crystal & symmetry & method & incompressibility [GPa] & experiment \\
\hline
B2AsP & Cmmm & DFT-r2SCAN & 142 & - \\
MgB$_{12}$H$_{12}$ & R$\bar{3}$ & DFT-r2SCAN & 12 & - \\
AlF$_{3}$ & Pnma & DFT-r2SCAN & 65 & AlF3 (R-3c): bulk modulus 53.06 GPa (powder, 295 K, diamond-anvil X-ray diffraction) \\
Ba2La2GeS3 & Pmma & r2SCAN+rVV10 & 56 & - \\
MnRuIrSn & P4$_{2}$/mmc & DFT-r2SCAN & 213 & - \\
VMo$_{3}$O$_{8}$ & P1 & DFT-r2SCAN & 253 & - \\
KNaGe2O3 & R32 & DFT-r2SCAN & 38 & - \\
LiIrPd$_{3}$Zn$_{3}$ & R$\bar{3}$m & DFT-r2SCAN & 161 & - \\
Ge$_{4}$TeSe$_{3}$ & R$\bar{3}$m & r2SCAN+rVV10 & 31 & Ge4TeSe3 (alloy, P63mc): bulk modulus 20 GPa (synchrotron powder XRD in a diamond anvil cell) \\
K$_{2}$InAlSe$_{4}$ & I$\bar{4}$2m & r2SCAN+rVV10 & 29 & - \\
InAlO3 & P63mc & DFT-r2SCAN & 207 & - \\
RhIrSnTe & Pmn2$_{1}$ & r2SCAN+rVV10 & 152 & - \\
Y$_{7}$NbSn$_{16}$ & P$\bar{1}$ & DFT-r2SCAN & 66 & - \\
SrB$_{2}$S$_{4}$ & R$\bar{3}$ & DFT-r2SCAN & 29 & - \\
MnCo$_{2}$B & Pnma & DFT-r2SCAN & 218 & - \\
Fe$_{2}$RhBO$_{6}$ & Pna2$_{1}$ & r2SCAN+U & 208 & - \\